Simulation summary

Formula & Space group & Theory & Result & measured \\
\hline
CaZrTeO6 & P312 & Boltzmann equation in r2SCAN & share of the lattice thermal conductivity that is tunnelling between modes at 300 K by the Boltzmann equation in r2SCAN 2.95 %; ratio of the best direction's lattice thermal conductivity to the worst's at 300 K by the Boltzmann equation in r2SCAN 1.84; lattice thermal conductivity in its worst direction at 300 K by the Boltzmann equation in r2SCAN 3.85 W/(m K); mean width of the phonons, as a share of their frequency, at 300 K by the Boltzmann equation in r2SCAN 1.40 %; mean lattice thermal conductivity in r2SCAN at 300 K 6 W/(m K) & - \\
chalcopyrite BeSnAs₂ & I4̄2d & Boltzmann equation in r2SCAN & share of the lattice thermal conductivity that is tunnelling between modes at 300 K by the Boltzmann equation in r2SCAN 0.41 %; ratio of the lattice thermal conductivity in r2SCAN at 300 K in the best direction to that in the worst 1.11; lattice thermal conductivity in r2SCAN at 300 K in the worst direction 24.04 W/(m K); mean width of the phonons, as a share of their frequency, in r2SCAN at 300 K 0.3 %; mean lattice thermal conductivity at 300 K by the Boltzmann equation in r2SCAN 25.80 W/(m K) & - \\
ZnBe₂Te₃ & Cc & Boltzmann equation in r2SCAN & share of the lattice thermal conductivity that is tunnelling between modes at 300 K by the Boltzmann equation in r2SCAN 0.58 %; ratio of the lattice thermal conductivity in r2SCAN at 300 K in the best direction to that in the worst 1.16; lattice thermal conductivity in r2SCAN at 300 K in the worst direction 16.06 W/(m K); mean width of the phonons, as a share of their frequency, in r2SCAN at 300 K 0.5 %; mean lattice thermal conductivity at 300 K by the Boltzmann equation in r2SCAN 17.47 W/(m K) & - \\
Cu₂MgGeTe₄ & I4̄2m & Boltzmann equation in r2SCAN+rVV10 & share of the lattice thermal conductivity that is tunnelling between modes at 300 K by the Boltzmann equation in r2SCAN 1.23 %; ratio of the best direction's lattice thermal conductivity to the worst's at 300 K by the Boltzmann equation in r2SCAN 1.28; lattice thermal conductivity in its worst direction at 300 K by the Boltzmann equation in r2SCAN 5.22 W/(m K); mean width of the phonons, as a share of their frequency, at 300 K by the Boltzmann equation in r2SCAN 1.33 %; mean lattice thermal conductivity in r2SCAN with dispersion forces at 300 K 6.19 W/(m K) & - \\
BeCdGe₂As₄ & I4̄ & Boltzmann equation in r2SCAN & share of the lattice thermal conductivity that is tunnelling between modes at 300 K by the Boltzmann equation in r2SCAN 0.32 %; ratio of the best direction's lattice thermal conductivity to the worst's at 300 K by the Boltzmann equation in r2SCAN 1.25; lattice thermal conductivity in its worst direction at 300 K by the Boltzmann equation in r2SCAN 12.10 W/(m K); mean width of the phonons, as a share of their frequency, at 300 K by the Boltzmann equation in r2SCAN 0.56 %; mean lattice thermal conductivity in r2SCAN at 300 K 14.2 W/(m K) & - \\
SrLa₃MgAlO₈ & Amm2 & Boltzmann equation in r2SCAN & share of the lattice thermal conductivity that is tunnelling between modes at 300 K by the Boltzmann equation in r2SCAN 27.82 %; ratio of the best direction's lattice thermal conductivity to the worst's at 300 K by the Boltzmann equation in r2SCAN 1.34; lattice thermal conductivity in its worst direction at 300 K by the Boltzmann equation in r2SCAN 2.05 W/(m K); mean width of the phonons, as a share of their frequency, at 300 K by the Boltzmann equation in r2SCAN 7.49 %; mean lattice thermal conductivity in r2SCAN at 300 K 2.49 W/(m K) & - \\
CaSc₂S₄ & Pnma & Boltzmann equation in r2SCAN+rVV10 & share of the lattice thermal conductivity that is tunnelling between modes at 300 K by the Boltzmann equation in r2SCAN 10.91 %; ratio of the best direction's lattice thermal conductivity to the worst's at 300 K by the Boltzmann equation in r2SCAN 2.74; lattice thermal conductivity in its worst direction at 300 K by the Boltzmann equation in r2SCAN 2.25 W/(m K); mean width of the phonons, as a share of their frequency, at 300 K by the Boltzmann equation in r2SCAN 1.45 %; mean lattice thermal conductivity in r2SCAN with dispersion forces at 300 K 3.84 W/(m K) & - \\
ZnAl₁₀O₁₆ & R3m & Boltzmann equation in r2SCAN & share of the lattice thermal conductivity that is tunnelling between modes at 300 K by the Boltzmann equation in r2SCAN 6.38 %; ratio of the best direction's lattice thermal conductivity to the worst's at 300 K by the Boltzmann equation in r2SCAN 1.00; lattice thermal conductivity in its worst direction at 300 K by the Boltzmann equation in r2SCAN 21.97 W/(m K); mean width of the phonons, as a share of their frequency, at 300 K by the Boltzmann equation in r2SCAN 0.78 %; mean lattice thermal conductivity in r2SCAN at 300 K 22.0 W/(m K) & - \\
ordered CdTe₀.₅Se₀.₅ & P4̄m2 & Boltzmann equation in r2SCAN+rVV10 & share of the lattice thermal conductivity that is tunnelling between modes at 300 K by the Boltzmann equation in r2SCAN 1.82 %; ratio of the best direction's lattice thermal conductivity to the worst's at 300 K by the Boltzmann equation in r2SCAN 1.06; lattice thermal conductivity in its worst direction at 300 K by the Boltzmann equation in r2SCAN 3.38 W/(m K); mean width of the phonons, as a share of their frequency, at 300 K by the Boltzmann equation in r2SCAN 3.05 %; mean lattice thermal conductivity in r2SCAN with dispersion forces at 300 K 3.51 W/(m K) & - \\
LiAlS₂ & Pna2₁ & Boltzmann equation in r2SCAN & share of the lattice thermal conductivity that is tunnelling between modes at 300 K by the Boltzmann equation in r2SCAN 1.00 %; ratio of the best direction's lattice thermal conductivity to the worst's at 300 K by the Boltzmann equation in r2SCAN 1.18; lattice thermal conductivity in its worst direction at 300 K by the Boltzmann equation in r2SCAN 15.63 W/(m K); mean width of the phonons, as a share of their frequency, at 300 K by the Boltzmann equation in r2SCAN 0.90 %; mean lattice thermal conductivity in r2SCAN at 300 K 16.89 W/(m K) & - \\
ordered CuAlTe₀.₅S₁.₅ & C2 & Boltzmann equation in r2SCAN & share of the lattice thermal conductivity that is tunnelling between modes at 300 K by the Boltzmann equation in r2SCAN 2.06 %; ratio of the best direction's lattice thermal conductivity to the worst's at 300 K by the Boltzmann equation in r2SCAN 1.27; lattice thermal conductivity in its worst direction at 300 K by the Boltzmann equation in r2SCAN 5.01 W/(m K); mean width of the phonons, as a share of their frequency, at 300 K by the Boltzmann equation in r2SCAN 3.20 %; mean lattice thermal conductivity in r2SCAN at 300 K 5.75 W/(m K) & - \\
Ga2BiAs & I-42d & Boltzmann equation in r2SCAN+rVV10 & share of the lattice thermal conductivity that is tunnelling between modes at 300 K by the Boltzmann equation in r2SCAN 0.96 %; mean width of the phonons, as a share of their frequency, at 300 K by the Boltzmann equation in r2SCAN 0.92 % & - \\
CaGa9ZrO15(BO3) & P63/m & Boltzmann equation in r2SCAN & share of the lattice thermal conductivity that is tunnelling between modes at 300 K by the Boltzmann equation in r2SCAN 30.12 %; ratio of the best direction's lattice thermal conductivity to the worst's at 300 K by the Boltzmann equation in r2SCAN 1.43; lattice thermal conductivity in its worst direction at 300 K by the Boltzmann equation in r2SCAN 2.59 W/(m K); mean width of the phonons, as a share of their frequency, in r2SCAN at 300 K 2.8 %; mean lattice thermal conductivity in r2SCAN at 300 K 2.96 W/(m K) & - \\
CaB₂O₄ & Pbcn & Boltzmann equation in r2SCAN & share of the lattice thermal conductivity that is tunnelling between modes at 300 K by the Boltzmann equation in r2SCAN 10.66 %; ratio of the best direction's lattice thermal conductivity to the worst's at 300 K by the Boltzmann equation in r2SCAN 3.79; lattice thermal conductivity in r2SCAN at 300 K in the worst direction 2.23 W/(m K); mean width of the phonons, as a share of their frequency, at 300 K by the Boltzmann equation in r2SCAN 3.35 %; mean lattice thermal conductivity at 300 K by the Boltzmann equation in r2SCAN 4.42 W/(m K) & - \\
LaTeCl & P4/nmm & Boltzmann equation in r2SCAN+rVV10 & share of the lattice thermal conductivity that is tunnelling between modes at 300 K by the Boltzmann equation in r2SCAN 3.00 %; ratio of the best direction's lattice thermal conductivity to the worst's at 300 K by the Boltzmann equation in r2SCAN 1.32; lattice thermal conductivity in its worst direction at 300 K by the Boltzmann equation in r2SCAN 3.47 W/(m K); mean width of the phonons, as a share of their frequency, at 300 K by the Boltzmann equation in r2SCAN 1.60 %; mean lattice thermal conductivity at 300 K by the Boltzmann equation in r2SCAN 4.22 W/(m K) & - \\
SrLaTa₂O₃N₃ & P1 & Boltzmann equation in r2SCAN & share of the lattice thermal conductivity that is tunnelling between modes at 300 K by the Boltzmann equation in r2SCAN 26.44 %; ratio of the best direction's lattice thermal conductivity to the worst's at 300 K by the Boltzmann equation in r2SCAN 1.21; lattice thermal conductivity in r2SCAN at 300 K in the worst direction 2.35 W/(m K); mean width of the phonons, as a share of their frequency, at 300 K by the Boltzmann equation in r2SCAN 2.88 %; mean lattice thermal conductivity at 300 K by the Boltzmann equation in r2SCAN 2.63 W/(m K) & - \\
CaMg₃SiN₄ & I4₁/a & Boltzmann equation in r2SCAN & share of the lattice thermal conductivity that is tunnelling between modes at 300 K by the Boltzmann equation in r2SCAN 21.64 %; ratio of the best direction's lattice thermal conductivity to the worst's at 300 K by the Boltzmann equation in r2SCAN 1.12; lattice thermal conductivity in its worst direction at 300 K by the Boltzmann equation in r2SCAN 4.39 W/(m K); mean width of the phonons, as a share of their frequency, at 300 K by the Boltzmann equation in r2SCAN 1.48 %; mean lattice thermal conductivity at 300 K by the Boltzmann equation in r2SCAN 4.76 W/(m K); mean lattice thermal conductivity in r2SCAN at 300 K in grains of 20 nm 2.36 W/(m K) & - \\
Ca5Sn2As6 & Pbam & Boltzmann equation in r2SCAN+rVV10 & share of the lattice thermal conductivity that is tunnelling between modes at 300 K by the Boltzmann equation in r2SCAN 16.32 %; ratio of the best direction's lattice thermal conductivity to the worst's at 300 K by the Boltzmann equation in r2SCAN 2.56; lattice thermal conductivity in its worst direction at 300 K by the Boltzmann equation in r2SCAN 0.81 W/(m K); mean width of the phonons, as a share of their frequency, at 300 K by the Boltzmann equation in r2SCAN 2.56 %; mean lattice thermal conductivity in r2SCAN with dispersion forces at 300 K 1.3 W/(m K) & - \\
CuVF6 & P-1 & Boltzmann equation in r2SCAN & share of the lattice thermal conductivity that is tunnelling between modes at 300 K by the Boltzmann equation in r2SCAN 9.24 %; mean width of the phonons, as a share of their frequency, at 300 K by the Boltzmann equation in r2SCAN 3.43 % & - \\
HgSiSb₂ & I4̄2d & Boltzmann equation in r2SCAN+rVV10 & share of the lattice thermal conductivity that is tunnelling between modes at 300 K by the Boltzmann equation in r2SCAN 6.08 %; mean width of the phonons, as a share of their frequency, at 300 K by the Boltzmann equation in r2SCAN 2.50 % & - \\
Ag₂BeSiTe₄ & I4̄ & Boltzmann equation in r2SCAN & share of the lattice thermal conductivity that is tunnelling between modes at 300 K by the Boltzmann equation in r2SCAN 5.85 %; ratio of the lattice thermal conductivity in r2SCAN at 300 K in the best direction to that in the worst 1.19; lattice thermal conductivity in r2SCAN at 300 K in the worst direction 1.39 W/(m K); mean width of the phonons, as a share of their frequency, in r2SCAN at 300 K 2.7 %; mean lattice thermal conductivity at 300 K by the Boltzmann equation in r2SCAN 1.57 W/(m K) & - \\
PbSb2O6-type CaSb₂O₆ & - & Boltzmann equation in r2SCAN+rVV10 & share of the lattice thermal conductivity that is tunnelling between modes at 300 K by the Boltzmann equation in r2SCAN 1.65 %; ratio of the best direction's lattice thermal conductivity to the worst's at 300 K by the Boltzmann equation in r2SCAN 2.60; lattice thermal conductivity in its worst direction at 300 K by the Boltzmann equation in r2SCAN 6.67 W/(m K); mean width of the phonons, as a share of their frequency, at 300 K by the Boltzmann equation in r2SCAN 0.84 %; mean lattice thermal conductivity in r2SCAN with dispersion forces at 300 K 13.8 W/(m K) & - \\
Sr₅NbN₅ & Pbcm & Boltzmann equation in r2SCAN & share of the lattice thermal conductivity that is tunnelling between modes at 300 K by the Boltzmann equation in r2SCAN 16.79 %; ratio of the best direction's lattice thermal conductivity to the worst's at 300 K by the Boltzmann equation in r2SCAN 1.29; lattice thermal conductivity in its worst direction at 300 K by the Boltzmann equation in r2SCAN 2.32 W/(m K); mean width of the phonons, as a share of their frequency, in r2SCAN at 300 K 2.7 %; mean lattice thermal conductivity in r2SCAN at 300 K 2.59 W/(m K) & - \\
GaSn2Sb & I-42d & Boltzmann equation in r2SCAN+rVV10 & share of the lattice thermal conductivity that is tunnelling between modes at 300 K by the Boltzmann equation in r2SCAN 1.23 %; mean width of the phonons, as a share of their frequency, at 300 K by the Boltzmann equation in r2SCAN 0.91 % & - \\
double perovskite Sr2AlTaO6 & Fm-3m & Boltzmann equation in r2SCAN & share of the lattice thermal conductivity that is tunnelling between modes at 300 K by the Boltzmann equation in r2SCAN 7.48 %; ratio of the best direction's lattice thermal conductivity to the worst's at 300 K by the Boltzmann equation in r2SCAN 1.00; lattice thermal conductivity in its worst direction at 300 K by the Boltzmann equation in r2SCAN 9.20 W/(m K); mean width of the phonons, as a share of their frequency, in r2SCAN at 300 K 1.9 %; mean lattice thermal conductivity at 300 K by the Boltzmann equation in r2SCAN 9.20 W/(m K) & - \\
ordered AgIn₀.₅Ga₀.₅TeSe & C2 & Boltzmann equation in r2SCAN & share of the lattice thermal conductivity that is tunnelling between modes at 300 K by the Boltzmann equation in r2SCAN 13.85 %; ratio of the best direction's lattice thermal conductivity to the worst's at 300 K by the Boltzmann equation in r2SCAN 1.37; lattice thermal conductivity in its worst direction at 300 K by the Boltzmann equation in r2SCAN 0.62 W/(m K); mean width of the phonons, as a share of their frequency, at 300 K by the Boltzmann equation in r2SCAN 6.05 %; mean lattice thermal conductivity in r2SCAN at 300 K 0.70 W/(m K) & - \\
Ag3P11 & Cm & Boltzmann equation in r2SCAN & share of the lattice thermal conductivity that is tunnelling between modes at 300 K by the Boltzmann equation in r2SCAN 6.51 %; ratio of the lattice thermal conductivity in r2SCAN at 300 K in the best direction to that in the worst 1.34; lattice thermal conductivity in r2SCAN at 300 K in the worst direction 1.68 W/(m K); mean width of the phonons, as a share of their frequency, in r2SCAN at 300 K 2.1 %; mean lattice thermal conductivity at 300 K by the Boltzmann equation in r2SCAN 1.98 W/(m K) & - \\
Ga₂SnTe & I4̄2d & Boltzmann equation in r2SCAN+rVV10 & share of the lattice thermal conductivity that is tunnelling between modes at 300 K by the Boltzmann equation in r2SCAN 1.63 %; ratio of the best direction's lattice thermal conductivity to the worst's at 300 K by the Boltzmann equation in r2SCAN 1.15; lattice thermal conductivity in its worst direction at 300 K by the Boltzmann equation in r2SCAN 8.45 W/(m K); mean width of the phonons, as a share of their frequency, at 300 K by the Boltzmann equation in r2SCAN 1.21 %; mean lattice thermal conductivity in r2SCAN with dispersion forces at 300 K 9.3 W/(m K) & - \\
zinc-blende InAs & F-43m & Boltzmann equation in r2SCAN+rVV10 & share of the lattice thermal conductivity that is tunnelling between modes at 300 K by the Boltzmann equation in r2SCAN 0.85 %; ratio of the best direction's lattice thermal conductivity to the worst's at 300 K by the Boltzmann equation in r2SCAN 1.00; lattice thermal conductivity in its worst direction at 300 K by the Boltzmann equation in r2SCAN 26.81 W/(m K); mean width of the phonons, as a share of their frequency, at 300 K by the Boltzmann equation in r2SCAN 0.96 %; mean lattice thermal conductivity in r2SCAN with dispersion forces at 300 K 26.8 W/(m K) & thermal conductivity 30 W/(m K) (300 K) \\
AgCdGaTe₃ & Cm & Boltzmann equation in r2SCAN+rVV10 & share of the lattice thermal conductivity that is tunnelling between modes at 300 K by the Boltzmann equation in r2SCAN 4.22 %; ratio of the best direction's lattice thermal conductivity to the worst's at 300 K by the Boltzmann equation in r2SCAN 1.34; lattice thermal conductivity in its worst direction at 300 K by the Boltzmann equation in r2SCAN 1.46 W/(m K); mean width of the phonons, as a share of their frequency, at 300 K by the Boltzmann equation in r2SCAN 3.43 %; mean lattice thermal conductivity at 300 K by the Boltzmann equation in r2SCAN 1.66 W/(m K); mean lattice thermal conductivity in r2SCAN with dispersion forces at 300 K in grains of 20 nm 0.696 W/(m K) & - \\
CdInAlTe₄ & I4̄ & Boltzmann equation in r2SCAN+rVV10 & share of the lattice thermal conductivity that is tunnelling between modes at 300 K by the Boltzmann equation in r2SCAN 1.14 %; ratio of the best direction's lattice thermal conductivity to the worst's at 300 K by the Boltzmann equation in r2SCAN 1.05; lattice thermal conductivity in its worst direction at 300 K by the Boltzmann equation in r2SCAN 2.84 W/(m K); mean width of the phonons, as a share of their frequency, at 300 K by the Boltzmann equation in r2SCAN 0.99 %; mean lattice thermal conductivity at 300 K by the Boltzmann equation in r2SCAN 2.93 W/(m K) & - \\
CrTeBr & Pmmn & Boltzmann equation in r2SCAN+rVV10 & share of the lattice thermal conductivity that is tunnelling between modes at 300 K by the Boltzmann equation in r2SCAN 0.59 %; mean width of the phonons, as a share of their frequency, in r2SCAN with dispersion forces at 300 K 1.1 % & - \\